DFT results

When Co2LiSi (Fm-3m, No. 225) is calculated with MS1, the calculated band gap is 0.0 eV.
We ran HSEsol on Al3AuY3Si2 (P-62m, No. 189) and found that its calculated band gap is 0.0 eV.
When ordered Ga0.8Al0.2P0.6As0.4 (R3m, No. 160) (in the unit cell of In4AlP3As2) is calculated with HSE, the calculated band gap is 0.7 eV.
When PbCd3S2Te2 (P3m1) is calculated with HSE12s, the calculated band gap is 1.1 eV.
We ran HSE on Cd2YSbO6 (R3, No. 146) and found that its calculated band gap is 3.5 eV.
We ran r²SCAN on ordered Mg0.2Cd0.8O (I4/m, No. 87) and found that its calculated band gap is 0.5 eV.
When face-centered cubic Pd (+1.5% equibiaxial strain in (111)) is calculated with HSE, the calculated band gap is 0.0 eV. When unstrained Pd (Fm-3m) is measured, the band gap is 0 eV (a metal, no gap).
We ran GW (G0W0@r2SCAN) on NiCN2 (R-3m, No. 166) ((0001) biaxial strain, ε∥ = -4.5%, ε⊥ = 0) and found that its calculated band gap is 2.5 eV.
We ran rev-vdW-DF2 on B1 ZrN and found that its calculated band gap is 0.0 eV. In experiments on it, the band gap is 0 eV (NaCl type, a metal, no gap).
When PbZn4SeTe4 (R3m) is calculated with TASK, the calculated band gap is 1.3 eV.
We ran r²SCAN on BNbO4 (I-4, No. 82) (in the unit cell of BVO4) and found that its calculated band gap is 4.6 eV.
We ran B3PW91 on half-Heusler IrTaGe and found that its calculated band gap is 2.0 eV. Experiment gives it a band gap of 1.64 eV (cubic half-Heusler (LiAlSi-type), ceramic, 300 K, UV-vis diffuse reflectance).
We ran vdW-DF-C09 on ordered Hg0.4Zn0.6S0.2Se0.8 (R3m, No. 160) (+3.6% equibiaxial strain in (11-20)) and found that its calculated band gap is 0.0 eV.
When Ca2SSe (R-3m) (+1.5% biaxial strain in the (0001) plane, other dimensions held) is calculated with r2SCANh, the calculated band gap is 3.3 eV.
When SnSi3 (P-3m1) is calculated with TASK, the calculated band gap is 0.5 eV.
We ran HSE on MgHg3ZnTe5 (R3m) (at 3 GPa) and found that its calculated band gap is 0.8 eV.
We ran GGA-PBEsol on ZrVCN (R-3m, No. 166) (in the unit cell of VTiCN) and found that its calculated band gap is 0.0 eV.
When V4NiGaC2 (P-6m2) is calculated with HSE, the calculated band gap is 0.0 eV.
We ran PBEsol0 on Al5N2As3 (I-4m2, No. 119) and found that its calculated band gap is 2.5 eV.
We ran M06 on TlPS3 (Immm, No. 71) and found that its calculated band gap is 3.5 eV.
We ran GGA-PBEsol on Au2GeSe3 (Imm2, No. 44) and found that its calculated band gap is 0.0 eV.
We ran rVV10 on Zr2SSeTe2 (P3m1) (+1% uniaxial strain along [11-20], other dimensions held) and found that its calculated band gap is 0.0 eV.
We ran r2SCAN+D3(BJ) on ordered Mg0.25Cd0.25Zn0.5O (I-4m2, No. 119) (+1% equibiaxial strain in (001)) and found that its calculated band gap is 1.0 eV.
We ran HSE on Cd2Pt (Fm-3m, No. 225) and found that its calculated band gap is 0.0 eV.
We ran HSE on Bi3Sc3Cd3SeS2 (Cm, No. 8) and found that its calculated band gap is 0.7 eV.
We ran HSE on B1 CdS (under uniaxial strain of +1.5% in the [001] direction) and found that its calculated band gap is 1.1 eV. In the lab, unstrained CdS (wurtzite, zincblende) shows a band gap of 2.42 eV (300 K, direct).
When Na2LiTlI4 (Cmmm) (-1% biaxial strain in the (010) plane) is calculated with RS-DDH, the calculated band gap is 4.2 eV.
When BiSO3F (P21/m, No. 11) is calculated with HSE, the calculated band gap is 4.6 eV.
When SnSbTe3 (P21/m, No. 11) (in the unit cell of GeSbTe3) is calculated with HSE12+SOC, the calculated band gap is 0.0 eV.
When Hg2Zn3CdS5Se (Cm, No. 8) (+2.4% equibiaxial strain in (001)) is calculated with TM, the calculated band gap is 0.6 eV.
We ran DD-RSH-CAM on BiInO2S (P4mm) and found that its calculated band gap is 3.0 eV.
When Ca2Sb2O7 (C2/m, No. 12) is calculated with HISS, the calculated band gap is 5.3 eV. Experimentally, Ca2Sb2O7 (orthorhombic, Imma) has a band gap of 4.5 eV (powder, UV-vis diffuse reflectance).